First-principles data

r²SCAN+rVV10 predicts that Fe2SnI8 in C2/m, no. 12 has a volume of 40 Å³ per atom.
r2SCAN gives Hg7Ga11Ge7P25 in P1 a volume of 21 Å³ per atom.
PBE gives antimony(III) oxyfluoride in P212121, no. 19 a volume of 19 Å³ per atom. As measured, SbOF (Pnma) has a volume of 16.62 Å³/atom (diffraction).
r²SCAN+rVV10 predicts that Li2SrCaH6 in R32 has a volume of 10 Å³ per atom.
r²SCAN+rVV10 predicts that kyawthuite (bismuth antimonate) has a volume of 13 Å³ per atom. Experimentally, it has a volume of 12.86 Å³/atom (293 K, diffraction).
r²SCAN+rVV10 gives MnCuSeAt in P3m1, no. 156 a volume of 26 Å³ per atom.
r2SCAN gives rubidium lithium molybdate in Cm, no. 8 a volume of 19 Å³ per atom.
PBE gives Cs2CdCl4 in Fddd a volume of 44 Å³ per atom. In experiments on Cs2CdCl4 (I4/mmm), the volume is 33.36 Å³/atom (diffraction).
r²SCAN+rVV10 gives AlHSe in Pbca, no. 61 a volume of 19 Å³ per atom.
PBE predicts that Ta3Ni3B2P in P-62m, no. 189 has a volume of 12 Å³ per atom.
PBE predicts that indium(III) chloride in C2/m, no. 12 has a volume of 32 Å³ per atom.
r2SCAN predicts that Rb2K4Kr3Te3 in I4/mmm has a volume of 39 Å³ per atom.